First-principles data

crystal, space group, theory, remark, E_f [eV per atom], expt.
tetragonal Tl₂PBi, I-42d, revTPSS, doubtful: it includes the strain energy of another functional's geometry, 0.31, -
MgZrAuPd, F-43m, r2SCAN, -, -0.67, -
hexagonal Zr₃Cu₃SiGe₂, P-62m, r2SCAN+D3(BJ), -, -0.62, -
tetragonal Na₃CuCl₄, I-42m, PET-OMat-S (machine-learned potential), -, -1.54, -
triclinic Cu₂HgSnSeSTe₂, P1, r2SCAN, -, -0.26, -
PbWO4, Cmcm, HSE06, doubtful: it includes the strain energy of another functional's geometry, -1.80, "PbWO4 (I41/a): formation enthalpy -1121 kJ/mol (298 K, Kubaschewski's thermochemical tables)"
orthorhombic AuZn, Pmma, PET-MAD-S 1.6 (machine-learned potential), doubtful, -0.22, AuZn (Pm-3m): formation enthalpy -46.1 kJ/mol (298 K)
cubic Ru₄NiPd₃P₄, P-43m, BEEF-vdW, -, -0.43, -
trigonal Ca₂HgZn₃O₆, P3m1, LDA, -, -1.91, -
trigonal ScAlWO₆, P312, LDA, doubtful: it includes the strain energy of another functional's geometry, -3.12, -
monoclinic PbSnS₃, C2/m, SevenNet-l3i5 (machine-learned potential), -, -0.33, -
monoclinic MgPbCdZnTe₄, P2/m, HSE06, -, -0.48, -